{"formula": "CsRbLi₂Te₂ (cesium rubidium lithium telluride)", "sg": "P4mm", "xc": "SG4", "volume [Å³/atom]": 32.9}
{"formula": "Pb₄S₃Se", "sg": "P4/mmm", "xc": "MACE-MPA-0 (machine-learned potential)", "volume [Å³/atom]": 28.0}
{"formula": "SrAgGa3", "sg": "Fmm2", "xc": "HISS", "volume [Å³/atom]": 21.5}
{"formula": "hawleyite (CdS)", "xc": "DFT (r2SCAN)", "volume [Å³/atom]": 25.4, "measured": "volume 24.81 Å³/atom (diffraction)"}
{"formula": "Ta2V3C2N3", "sg": "P-6m2", "xc": "vdW-DF-cx", "volume [Å³/atom]": 9.7}
{"formula": "InAl₄PAs₄", "sg": "R3m", "case": "+1.5% axial strain in the [0001] direction", "xc": "GFN1-xTB (tight binding)", "volume [Å³/atom]": 22.7}
{"formula": "Ba₂AuCuAs₂ (barium gold copper arsenide)", "sg": "Amm2", "xc": "DFT (PBEsol)", "volume [Å³/atom]": 25.5}
{"formula": "Al₂AsSb", "sg": "P3m1", "case": "+1% (0001) biaxial strain", "xc": "MACE-MPA-0 (machine-learned potential)", "volume [Å³/atom]": 26.7}
{"formula": "FrPbF3", "sg": "R3c", "xc": "DFT (PBEsol)", "volume [Å³/atom]": 22.3}
{"formula": "Zr2Ta2AgAu", "sg": "P4mm", "xc": "PET-OMAD-S (machine-learned potential)", "volume [Å³/atom]": 18.6}
{"formula": "K₂NaLiTeSe", "sg": "I2₁2₁2₁", "xc": "optB88-vdW", "volume [Å³/atom]": 29.5}
{"formula": "Cu₂MgSiSe₂Te₂", "sg": "C2", "xc": "DFT (LDA)", "volume [Å³/atom]": 24.0}
{"formula": "intermetallic Ti₆FeRuRh₄", "sg": "I4/mmm", "xc": "hybrid DFT (HSE06)", "volume [Å³/atom]": 14.3}
{"formula": "intermetallic Cd₂Zr₂Zn", "sg": "I4/mmm", "xc": "DFT (PBEsol)", "volume [Å³/atom]": 19.3}
{"formula": "Sn₆SiO₈", "sg": "F4̄3m", "xc": "hybrid DFT (HSE06)", "volume [Å³/atom]": 18.6, "measured": "Sn6SiO8 (P63mc): volume 18.77 Å³/atom (diffraction)"}
{"formula": "Zn₄STe₃", "sg": "R3m", "xc": "HSEsol", "volume [Å³/atom]": 25.7}